First-principles data

Task: estimate the r2SCAN+SOC result for In5Ag3 (space group Pmmm, #47).
Answer: cell volume per atom 21.9 Å3/atom

Task: estimate the r2SCAN result for Sn2TiWTe8 (space group C2/m, #12).
Answer: N(E) within ~0.4 eV of EF 0.589 states/eV per atom

Task: estimate the PBEsol result for CeSi2 (space group I41/amd).
Answer: density 5.661 g cm⁻³, average nearest-neighbor distance 2.590 angstrom, lattice parameter a 4.046 angstrom, length of lattice vector c 14.06 angstrom and average of the 12 shortest interatomic distances from the Ce site 3.094 angstrom
When it is measured, the density is 5.45 g/cm³ and a = 4.175 Å (ThSi2 type, X-ray diffraction).

Task: estimate the PBEsol result for PtFeMnTi (space group F-43m, #216).
Answer: N(E) within ~0.2 eV of EF 0.475 states/eV per atom, average vF 2.978 10⁵ m/s, spin polarization ratio near the Fermi energy 42.06 %, G_Hill 59.36 GPa, E_Hill 161.9 GPa and elastic stiffness coefficient c11 238.4 GPa

Task: estimate the AK13 result for AlKFr2Cl6 (space group Fm-3m, #225).
Answer: isotropically averaged refractive index n(λ → ∞) 1.528 and signed birefringence (nε − nω) 0.000

Q: What does PBEsol give for Ba2Mo2PO5 (space group P4/mmm)?
A: The cell volume per atom is 14.3 Å3/atom.

Task: estimate the r2SCAN result for Zn2TeSe (space group P-4m2).
Answer: cell volume per atom 25.6 Å3/atom

Q: What does MACE-MPA-0 (machine-learned potential) give for Ga2InB2As5 (space group R3m, #160)?
A: The lowest zone-center optical phonon frequency (negative if imaginary) is 37.59 1/cm.

Task: estimate the PBEsol+SOC result for La2NiO4 (space group I4/mmm) (remark: not the ground state).
Answer: N(E) within ~0.2 eV of EF 0.243 states/eV per atom, largest local magnetic moment (spin contribution) 0.671 μ_B and maximum magnitude of the site-projected orbital moment 0.021 μ_B
In the lab, La2NiO4 (P42/ncm) shows an ordered moment of 1.7 μB (for Ni, roughly).

Q: What does HSE06 give for MnFe6 (space group C2/m) (+2% uniaxial strain along [010]) (remark: not the ground state; doubtful: it relaxed to a cell whose proportions differ from the given one's by over 8%)?
A: The magnetic moment is 3.16 Bohr magnetons per atom.

Q: What does PBEsol give for tetragonal SiS2 (space group I-42d, #122) (shear strain of +1.2% between the [110] and [001] directions)?
A: The computed band gap is 2.90 eV.

Task: estimate the PET-OMat-S (machine-learned potential) result for AlNaCs2I6 (space group P-3m1, #164).
Answer: cell volume per atom 47.3 Å3/atom

Q: What does r2SCAN give for PtCu4Ti5 (space group P4/mmm, #123)?
A: The N(E) within ~0.2 eV of EF is 0.716 states/eV per atom, the spin polarization ratio near the Fermi energy is 2.62 % and the largest local magnetic moment (spin contribution) is 0.712 μ_B.

Task: estimate the PBEsol result for VCr2CdO6 (space group R3, #146) ([11-20] axis strained uniaxially by +2%).
Answer: N(E) within ~0.2 eV of EF 0.490 states/eV per atom, spin polarization ratio near the Fermi energy 99.99 %, largest local magnetic moment (spin contribution) 2.498 μ_B, E_strain 2.543 meV atom⁻¹ and σ_uniaxial (tensile > 0) 4.074 GPa

Task: estimate the PET-OMat-S (machine-learned potential) result for Sn4Ni8CaSr (space group I422, #97) (ε_biax = +2.4% in the (110) plane).
Answer: cell volume per atom 17.2 Å3/atom

Task: estimate the LDA result for Ga5In2PSb6 (space group R3m, #160) (remark: doubtful: it includes the strain energy of another functional's geometry).
Answer: E_f -0.09 eV per atom

Task: estimate the AM05 result for PbSiAs2 (space group I-42d, #122) (constrained to the CdSiAs2 lattice).
Answer: N(E) within ~0.2 eV of EF 0.267 states/eV per atom

Q: What does rev-vdW-DF2 give for Sb2CuTe4 (space group P3m1, #156) (constrained to the Sb2AgTe4 lattice)?
A: The N(E) within ~0.2 eV of EF is 0.491 states/eV per atom.

Task: estimate the PBEsol result for PtSi (space group P63/mmc, #194).
Answer: Debye temperature ΘD from the average sound velocity 296.7 K

Task: estimate the PBEsol result for HfCr3CN3 (space group P4/mmm, #123).
Answer: E_f -0.57 eV per atom

Q: What does HSE06 give for MgAl2Se2S2 (space group P-4)?
A: The computed band gap is 4.04 eV.

Task: estimate the PBEsol result for Al4Si2SeS (space group Aem2).
Answer: computed band gap 0.19 eV

Q: What does HISS give for a 2D slab of TiHf3S8?
A: The electron affinity (EA) is 5.29 eV.

Q: What does HSE06 give for AgRbSiCl6 (space group P312, #149)?
A: The lattice parameter a is 6.714 angstrom, the length of lattice vector c is 6.942 angstrom, the density is 2.660 g cm⁻³, the average nearest-neighbor distance is 2.403 angstrom, the minimum first-shell distance around Si is 2.217 angstrom and the distance from Si to its farthest first-shell neighbor is 2.217 angstrom.